Ho2Mn2O7 pyrochlore: theory against experiment

Lattice constant a: calculated: PBE+U 9.996 Å | expt.: 9.907 Å (295 K, neutron powder diffraction); 9.905 Å (powder); 9.899 Å (powder, X-ray diffraction); 9.906 Å